r2SCAN meta-GGA predicts that MoFeLaSrO6 [P21, monoclinic] has a ΔH_f of -2.7 eV atom⁻¹.

r2SCAN+DMFT at 600 K with a fixed double counting gives NiFeB2 [I41md, tetragonal] (double counting: fixed, bands: r2scan, kelvin: 600) a relative resistivity variation (assumed scattering rate 1/τ → 0.1/τ) of 33 % and an electronic thermal conductivity κ_e in the paramagnetic state at 600 K from DMFT of 8.8 W/(m K).

r2SCAN+rVV10 predicts that SrSe2 [I4/mcm, tetragonal] has a volumetric mass density of 4.97 g cm⁻³ and an E_coh of 4.03 eV atom⁻¹.

r2SCAN+rVV10 gives MoKO2F [P3121, trigonal] an ω_p,a of 1.40 eV, a plasma frequency ω_p along b of 1.40 eV, a plasma frequency ω_p along c of 1.20 eV and a maximum plasma frequency over all directions of 1.40 eV.

G0W0 from r2SCAN gives In3MgN4 [P-43m, cubic] (start: r²SCAN) a quasiparticle residue Z_F at the Fermi surface in G₀W₀ starting from r2SCAN of 0.56, a G0W0 band narrowing at the Fermi level (r2SCAN starting point) of 4 % and an occupied bandwidth from G₀W₀ on top of r²SCAN of 5.50 eV.

r2SCAN meta-GGA predicts that ZnBe3Te4 [I-42m] has a ΔH_f of -0.5 eV atom⁻¹.

r2SCAN meta-GGA predicts that NbLiO3 [Pca21, orthorhombic] (window: 120 400) (remark: with a line 73% as strong at 213 cm⁻¹) has a position of the strongest Raman peak between 120 and 400 cm⁻¹ of 205 cm^-1.

r2SCAN meta-GGA predicts that AlNa2K3Ge2S8 [C2, monoclinic] has a computed bandgap of 3.1 eV.

HSE06 hybrid DFT predicts that Nb3Bi3TeO14 [R3, rhombohedral] has a computed bandgap of 2.8 eV.

r2SCAN+U gives delafossite CuFeO2 [R-3m] (temperature: 300) (remark: without scattering by spins) a maximum directional κ_L at 300 K from the r2SCAN+U phonon Boltzmann transport equation of 33.99 W/(m K), a directionally averaged isotopically pure lattice thermal conductivity κ_lat at 300 K from the Boltzmann transport equation with r²SCAN+U of 23.07 W/(m K), a κ_L along a at 300 K (BTE, r2SCAN+U) of 16.97 W/(m K), a b-axis κ_L at 300 K from the phonon BTE with r2SCAN+U of 16.97 W/(m K) and a κ_ph ∥ c (300 K, BTE, r2SCAN with Hubbard U) of 33.99 W/(m K). When it is measured, the thermal conductivity is 8.6 W/(m K) (301 K).

Boltzmann equation in the hybrid HSE06 gives BaAu2SnTe4 [C2221] (temperature: 300) an orientation-averaged phonon thermal conductivity at 300 K calculated with the HSE06 hybrid functional of 0.38 W/(m K), a lattice contribution to the thermal conductivity at 300 K, minimized over direction (Boltzmann equation, HSE06 hybrid functional) of 0.28 W/(m K), an anisotropy factor κ_lat(max)/κ_lat(min) at T = 300 K from the BTE with the HSE06 hybrid functional of 2.04, an average phonon linewidth-to-frequency ratio at 300 K from the Boltzmann transport equation with HSE06 of 4.09 % and an off-diagonal fraction κ_OD/κ_L at 300 K from phonon Boltzmann transport at the HSE06 level of 21.23 %.

r2SCAN+U predicts that WVMg2O6 [P1, triclinic] has a shear modulus G of 79 GPa and an elastic modulus (E) of 204 GPa.

r2SCAN+rVV10 gives PtCuCl4 [Pbam, orthorhombic] a max. atomic moment of 0.56 Bohr magnetons, a magnetic polarization J of 0.00 T and an energy advantage of parallel spin alignment over the best alternative arrangement of -6 meV per magnetic atom.

Boltzmann equation in r2SCAN predicts that AlBeB [F-43m, cubic] (temperature: 300, grain: 1) has a r2SCAN Boltzmann-equation mean phonon linewidth relative to frequency at 300 K of 1.40 % and a proportion of κ_L due to wave-like phonon tunnelling at 300 K (Boltzmann equation, r2SCAN) of 1.36 %.

r2SCAN meta-GGA gives a (001)-oriented RhBaSiH surface [P4/nmm, tetragonal] a γ_surf of 0.6 J m-2.

r2SCAN meta-GGA predicts that Y2InBi3 [P-3m1] has a bulk modulus B of 52 GPa.

r2SCAN meta-GGA gives Sr2KP [R-3m, rhombohedral] a volumetric mass density of 2.03 g cm⁻³, a signed distance to the hull of all other phases (positive above) of 50 meV per atom, an E_coh of 2.70 eV atom⁻¹ and a total DOS at the Fermi energy of 0.53 per eV per atom.

r2SCAN meta-GGA gives a (120)-oriented NiGe4As2 surface [Pnma, orthorhombic] (treated as non-magnetic) a γ_surf of 0.6 J m-2.

r2SCAN meta-GGA predicts that HfLi2Cs2O4 [Cmce, orthorhombic] has a lattice thermal conductivity along the a axis at 300 K from the Boltzmann transport equation with r2SCAN of 0.81 W/(m K), a κ_L along b at 300 K (r2SCAN, phonon BTE) of 0.59 W/(m K), a r2SCAN BTE lattice thermal conductivity along c at 300 K of 0.61 W/(m K), a mean free path above which phonons carry half of the heat at 300 K (Boltzmann transport, r²SCAN) of 1.3 nm, a r2SCAN-BTE orientationally averaged lattice thermal conductivity at 300 K in the isotopically pure limit of 0.68 W/(m K) and a four-phonon scattering fraction for heat-carrying modes at 300 K from the Boltzmann transport equation with r2SCAN of 23.0 %.

HSE06 hybrid DFT gives pyrochlore Ti2La2O7 an atomic volume of 13 A^3/atom. In experiments on Ti2La2O7 (P21), the volume is 12.65 Å³/atom (diffraction).

r2SCAN meta-GGA gives NbTi4N4 [P3m1, trigonal] a bulk modulus B of 268 GPa.

r2SCAN+U predicts that PtFeKO4 [Pnma, orthorhombic] has a max. atomic moment of 3.85 Bohr magnetons, a magnetic polarization J of 0.00 T and an energy advantage of parallel spin alignment over the best alternative arrangement of -27 meV per magnetic atom.

r2SCAN+rVV10 gives GaAuMg [P-62m, hexagonal] an atomic volume of 17 A^3/atom. As measured, GaAuMg (P-62m) has a volume of 17.62 Å³/atom (296 K, diffraction).

r2SCAN+rVV10 gives SrSc2Se4 [Pnma] a shear modulus G of 37 GPa and an elastic modulus (E) of 93 GPa.

r2SCAN meta-GGA gives Be2Ti6BC6 [R-3m, rhombohedral] (treated as non-magnetic) a volumetric mass density of 4.45 g cm⁻³, an E_coh of 6.60 eV atom⁻¹ and a total DOS at the Fermi energy of 0.171 per eV per atom.

r2SCAN+rVV10 gives Bi2BaCsO6 [Fm-3m, cubic] a reflectance contrast between polarisations at 555 nm of 0 points.

r2SCAN meta-GGA predicts that RuCoB2 [Cmcm, orthorhombic] has a ΔH_f of -0.3 eV atom⁻¹.

Boltzmann equation in r2SCAN+rVV10 gives Ba2AuAs [Cmcm] (remark: without scattering by electrons; metallic, and in good metals electrons carry most of the heat; the lattice part leaves out scattering by electrons, so may be too high) a κ_ph anisotropy ratio (max/min, 300 K, r2SCAN-BTE) of 3.87, a smallest principal value of the lattice thermal conductivity tensor at 300 K from the Boltzmann transport equation with r²SCAN of 0.54 W/(m K) and a direction-averaged lattice thermal conductivity κ_L at 300 K from dispersion-corrected r2SCAN of 1.51 W/(m K).

BEEF-vdW against the same mixture gives Ir3Li4F [P63/mmc, hexagonal] (compare: mixture) a reaction energy for formation from competing phases with the BEEF-vdW functional of 30 meV per atom.

HSE06 hybrid DFT predicts that TlI3 [P-3c1, trigonal] has a computed bandgap of 2.0 eV.

r2SCAN+rVV10 gives MgSnAsP [I212121] a r2SCAN-BTE phonon thermal conductivity at 300 K, maximised over all directions of 13.16 W/(m K).

r2SCAN+rVV10 gives TlCsGe2Te4 [P21/c, monoclinic] a bulk modulus B of 16 GPa.